LaAlO3 in P-6m2 was studied in LDA, where its volume equals 16.1 Å³ per atom. Measurements on LaAlO3 (Pm-3m) find a volume of 11.08 Å³/atom (diffraction).
BaAlGeH in P3m1 was studied in PBEsol, where its volume equals 20.6 Å³ per atom. Experimentally, BaAlGeH (P3m1) has a volume of 21.32 Å³/atom (300 K, diffraction).
Within PET-OMAD-S+D3(BJ) (machine-learned potential), wurtzite germanium carbide in #186 (pressure: 4.5 GPa) is found to have a volume of 11.4 Å³ per atom.
Na₂HgO₂ in #139 ((001) in-plane biaxial strain of -4.5%) was studied in PBE+D3, where its volume equals 14.7 Å³ per atom. Experimentally, unstrained Na2HgO2 (I4/mmm) has a volume of 15.49 Å³/atom (diffraction).
CaZn₂As₂ in #164 was studied in PBE, where its volume equals 21.4 Å³ per atom. In the lab, it shows a volume of 21.03 Å³/atom (diffraction).
Within PBE, WC-type molybdenum monocarbide is found to have a volume of 10.4 Å³ per atom.
vacancy-ordered double perovskite rubidium hexachlorotitanate in #225 was studied in r2SCAN, where its volume equals 27.6 Å³ per atom. As measured, it has a volume of 27.13 Å³/atom (diffraction).
Within PET-OMAD-S (machine-learned potential), Li₂HI in #123 is found to have a volume of 20.0 Å³ per atom.
wurtzite silicon carbide ((0001) in-plane biaxial strain of +2%) was studied in PBEsol+D3(BJ), where its volume equals 10.7 Å³ per atom. In experiments on unstrained SiC (P63mc), the volume is 10.34 Å³/atom (diffraction).
Within MS2, BaScGeH in #187 is found to have a volume of 22.7 Å³ per atom.
Within PET-MAD-S 1.6 (machine-learned potential), nickeline (nickel arsenide) (pressure: 15 GPa) is found to have a volume of 12.8 Å³ per atom. In experiments on NiAs (P63/mmc) at ambient pressure, the volume is 14.07 Å³/atom (diffraction).
GaAl₂N₃ in #156 was studied in rSCAN, where its volume equals 10.7 Å³ per atom.
zinc-blende cadmium sulfide in #216 was studied in PET-OMAD-S (machine-learned potential), where its volume equals 24.7 Å³ per atom. Experimentally, CdS (F-43m) has a volume of 24.81 Å³/atom (diffraction).
Within r²SCAN+D3(BJ), lithium fluoride (LiF) (pressure: 5 GPa) is found to have a volume of 7.6 Å³ per atom. When LiF (Fm-3m) at ambient pressure is measured, the volume is 8.17 Å³/atom (diffraction).
Within r2SCAN, Li2ICl in P4/mmm is found to have a volume of 22.5 Å³ per atom.
Within rigid-ion Morse (force field), ZrO2 in P42/nmc (remark: doubtful: this method may have relaxed the cell to another structure than the given one) is found to have a volume of 11.0 Å³ per atom. Measurements on it find a volume of 11.13 Å³/atom (diffraction).
GaAlPSb in Pmm2 (-3.6% uniaxial strain along [010]) was studied in PBE+D3(BJ), where its volume equals 23.8 Å³ per atom.
LaAl₂Ge₂ in #164 (+1% uniaxial strain parallel to [0001]) was studied in r2SCAN, where its volume equals 22.6 Å³ per atom. In the lab, unstrained LaAl2Ge2 (P-3m1) shows a volume of 22.43 Å³/atom (diffraction).
β-LiAl in Fd-3m (+1% uniaxial strain along [110]) was studied in PBEsol, where its volume equals 15.9 Å³ per atom.
rock-salt ZrN in Fm-3m (+1% uniaxial strain along [110]) was studied in r2SCAN, where its volume equals 12.1 Å³ per atom. As measured, unstrained ZrN (Fm-3m) has a volume of 11.99 Å³/atom (diffraction).
Within LDA, O3-NaRhO2 in R-3m is found to have a volume of 10.3 Å³ per atom. In the lab, it shows a volume of 10.75 Å³/atom (diffraction).
Within PBEsol, B₂AsSb in #115 ((001) in-plane biaxial strain of -2.25%) is found to have a volume of 15.2 Å³ per atom.
rock-salt CaS in Fm-3m (at 1 GPa) was studied in PBE+D3, where its volume equals 22.4 Å³ per atom. In the lab, CaS (Fm-3m) at ambient pressure shows a volume of 23.03 Å³/atom (diffraction).
vacancy-ordered double perovskite cesium hexachlorostannate ((001) in-plane biaxial strain of +1%) was studied in SevenNet-0 (machine-learned potential), where its volume equals 35.0 Å³ per atom. When unstrained Cs2SnCl6 (Fm-3m) is measured, the volume is 30.78 Å³/atom (diffraction).
Within PBE, Sr₄Se₃O in #221 is found to have a volume of 28.4 Å³ per atom.
Within TPSS, half-Heusler NbRuSb is found to have a volume of 19.6 Å³ per atom.
Within PBEsol, InGaBP₃ in #44 is found to have a volume of 18.4 Å³ per atom.
Within PET-OMat-S (machine-learned potential), InBPSb in #160 ((0001) in-plane biaxial strain of -1.5%) is found to have a volume of 21.8 Å³ per atom.
Within PET-OMat-S (machine-learned potential), clausthalite (lead selenide) (+1.2% uniaxial strain parallel to [001]) is found to have a volume of 30.3 Å³ per atom. In experiments on unstrained PbSe (Fm-3m), the volume is 28.71 Å³/atom (diffraction).
Within r2SCAN, C15 YIr₂ in #227 is found to have a volume of 17.9 Å³ per atom. Measurements on it find a volume of 17.58 Å³/atom (diffraction).
Within PET-OMAD-S (machine-learned potential), CdHgTe₂ in #160 is found to have a volume of 34.4 Å³ per atom.
Within Stillinger-Weber (force field), gallium nitride (GaN) (-3% uniaxial strain parallel to [0001]) is found to have a volume of 11.3 Å³ per atom. Measurements on unstrained GaN (P63mc) find a volume of 11.52 Å³/atom (diffraction).